When C15 LaRh2 (space group Fd-3m) is calculated with MACE-MPA-0 (machine-learned potential), the formation energy is -0.70 eV/atom.

We ran v2-sregTM on LaNi2P2 (space group I4/mmm) (+2% biaxial strain in the (001) plane, other dimensions held) and found that its computed band gap is 0.00 eV. In experiments on unstrained LaNi2P2 (I4/mmm), the band gap is 0 eV (a metal, no gap).

When Ir3PtAl4 (space group P4/mmm) is calculated with PET-OMAD-S (machine-learned potential), the bulk modulus is 211 GPa.

When Mg7HgO8 (space group R-3m) is calculated with PBEsol, the electron effective mass is 0.68 m_e.

When Sc4Pt4Bi3Sb (space group #215) is calculated with PBEsol, the formation energy is -1.02 eV/atom.

When AlB2N3 (space group #36) (+3% (001) biaxial strain) is calculated with HSE06, the computed band gap is 5.54 eV.

When Ni3Sn4 (space group #12) (shear strain of +2.4% between the [010] and [100] directions) is calculated with PBEsol (remark: without LO-TO splitting), the highest zone-center phonon is 247 cm-1.

When PtPd2 (space group P-3m1) is calculated with HSE06, the lowest optical phonon at the zone centre (negative if imaginary) is 67.56 cm⁻¹.

When LaInO3 (space group #194) is calculated with HSE06, the computed band gap is 3.67 eV.

We ran PBEsol on YScCuAg (space group #216) and found that its bulk modulus is 85 GPa.

We ran r2SCAN on PbGe4SiN8 (space group #160) (remark: doubtful) and found that its hole mass (harmonic mean over directions) is 0.750 m_e.

When VCrSe2 (space group P-4m2) is calculated with MS-B86bl (remark: doubtful: it includes the strain energy of another functional's geometry), the formation energy is -0.42 eV/atom.